{"formula": "skutterudite RhAs3", "xc": "DFT-PBEsol", "lattice parameter a [Å]": 8.455, "observed": "a = 8.443 Å"}
{"formula": "LaSbS2Br2", "sg": "P21/c", "case": "on the r2SCAN+rVV10 structure", "xc": "DFT-HSE06", "computed band gap E_g [eV]": 2.99}
{"formula": "rhenium boride Re3B", "sg": "Cmcm", "xc": "RPBE", "lattice parameter a [Å]": 2.916, "lattice parameter b [Å]": 9.430, "unit-cell parameter c [Å]": 7.362, "observed": "a = 2.89, b = 9.313, c = 7.258 Å (diffraction, on the paper's own axes)"}
{"formula": "tolbachite (CuCl2)", "xc": "LAK", "Cu spin moment [Bohr magnetons]": 0.62, "observed": "ordered moment 0.5 μB (monoclinic layered, for Cu, 2 K, neutron powder diffraction)"}
{"formula": "ThOTe", "sg": "P4/nmm", "xc": "DFT-PBE", "computed direct gap E_g^dir [eV]": 0.28, "observed": "optical gap 1.45 eV (at an unstated temperature, by optical absorption, on a single crystal)"}
{"formula": "intermetallic Ti2Ag", "sg": "I4/mmm", "xc": "SCAN", "lattice parameter a [Å]": 2.944, "unit-cell parameter c [Å]": 11.682, "observed": "a = 2.96, c = 11.85 Å (MoSi2 type (C11b), converted to the accepted unit cell)"}
{"formula": "α-NiS", "xc": "r2SCAN+D3", "remark": "D3 may have made this false", "cell volume per atom [Å³/atom]": 13.8, "observed": "volume 13.71 Å³/atom (300 K, diffraction)"}
{"formula": "barium erbium zinc oxide BaEr2ZnO5", "sg": "Pnma", "xc": "HSE06+D3", "static k value": 17.1, "observed": "static permittivity 16.3 (ceramic, at 9.9 GHz)"}
{"formula": "beta-UO3", "sg": "P21", "xc": "r2SCANh", "cell volume per atom [Å³/atom]": 15.3, "observed": "UO3 (Pm-3m): volume 17.82 Å³/atom (diffraction)"}
{"formula": "rutile TiO2", "sg": "P42/mnm", "xc": "revTPSS", "E_f [eV/atom]": -3.06, "observed": "formation enthalpy -912 kJ/mol (rutile, 298 K)"}
{"formula": "zincblende MnS", "xc": "PBE+U", "TO(Γ) frequency [cm^-1]": 268}
{"formula": "double perovskite Cs2TlAgBr6", "xc": "DFT-PBEsol", "lattice parameter a [Å]": 11.007, "observed": "a = 11.08 Å"}
{"formula": "zirconium selenide ZrSe3", "sg": "P21/m", "case": "on the r2SCAN+rVV10 structure", "xc": "G0W0 from HSE06", "computed band gap E_g [eV]": 1.41, "observed": "optical gap 1.25 eV (ZrSe3 type)"}
{"formula": "Sn2P2Se6", "sg": "P21/c", "xc": "revPBE+D3", "cell volume per atom [Å³/atom]": 23.9, "observed": "volume 25.23 Å³/atom (diffraction)"}
{"formula": "W5Si3-type Cr5Si3", "xc": "BEEF-vdW", "lattice parameter a [Å]": 9.076, "unit-cell parameter c [Å]": 4.576, "observed": "a = 9.16, c = 4.64 Å (tetragonal)"}
{"formula": "ferroelectric Sn2P2S6", "xc": "SCAN", "cell volume per atom [Å³/atom]": 24.2, "observed": "volume 22.86 Å³/atom (diffraction)"}
{"formula": "rocksalt KI", "xc": "RPBE", "E_f [eV/atom]": -1.51, "observed": "formation enthalpy -327.9 kJ/mol, or -1.699 eV/atom (compiled standard enthalpy)"}
{"formula": "yttrium cobalt boride YCo3B2", "sg": "P6/mmm", "xc": "B3LYP", "lattice parameter a [Å]": 5.112, "unit-cell parameter c [Å]": 2.957, "observed": "a = 5.042 Å (298 K)"}
{"formula": "zincochromite (ZnCr2O4)", "xc": "PBE+U", "E_f [eV/atom]": -2.23, "observed": "formation enthalpy -1550 kJ/mol (298 K, thermochemical tables)"}
{"formula": "L12 YPd3", "sg": "Pm-3m", "xc": "revPBE+D3", "lattice parameter a [Å]": 4.045, "observed": "a = 4.061 Å (diffraction)"}
{"formula": "YAG (Y3Al5O12)", "sg": "Ia-3d", "xc": "DFT-PBE", "remark": "the highest of several", "LO phonon frequency at Γ [cm^-1]": 818}
{"formula": "NaYTe4O10", "sg": "P42/nbc", "xc": "rVV10", "computed direct gap E_g^dir [eV]": 3.00}
{"formula": "spherocobaltite (CoCO3)", "xc": "vdW-DF-cx", "bulk modulus B [GPa]": 131, "observed": "bulk modulus 125 GPa (calcite structure, powder, 300 K, high-pressure energy-dispersive XRD)"}
{"formula": "Ag2GeS3", "sg": "Cmc21", "xc": "optB88-vdW", "E_f [eV/atom]": -0.24, "observed": "formation enthalpy -198 kJ/mol (298 K, EMF)"}
{"formula": "B2 MgAg", "sg": "Pm-3m", "xc": "B3LYP", "bulk modulus B [GPa]": 60, "observed": "bulk modulus 67.6 GPa (beta', single crystal, 150 K, from single-crystal elastic constants)"}
{"formula": "karrooite (MgTi2O5)", "sg": "Cmcm", "xc": "BEEF-vdW", "cell volume per atom [Å³/atom]": 11.8, "observed": "volume 11.37 Å³/atom (diffraction)"}
{"formula": "rocksalt VO", "xc": "revPBE", "longitudinal sound velocity [km s⁻¹]": 6.46, "transverse sound velocity v_t [km s⁻¹]": 3.07, "T_Debye [K]": 408, "observed": "Debye temperature 614 K"}
{"formula": "spinel HgCr2Se4", "xc": "rVV10", "lattice parameter a [Å]": 10.961, "observed": "a = 10.743 Å (spinel)"}
{"formula": "intermetallic GdAg2", "sg": "I4/mmm", "xc": "HSEsol", "remark": "in its own antiferromagnetic order", "net spin moment [μB per atom]": 0.00}
{"formula": "alunite (KAl3(SO4)2(OH)6)", "xc": "DFT-PBEsol", "longitudinal sound velocity [km s⁻¹]": 6.77, "transverse sound velocity v_t [km s⁻¹]": 4.23, "T_Debye [K]": 647}
{"formula": "A15 V3Ge", "sg": "Pm-3n", "xc": "vdW-DF3-opt2", "E_f [eV/atom]": -0.34, "observed": "formation enthalpy -141.2 kJ/mol (cubic, 298 K)"}
{"formula": "yttrium nickel antimonide YNiSb", "sg": "F-43m", "case": "on the r2SCAN structure", "xc": "r2SCAN0", "computed direct gap E_g^dir [eV]": 2.12}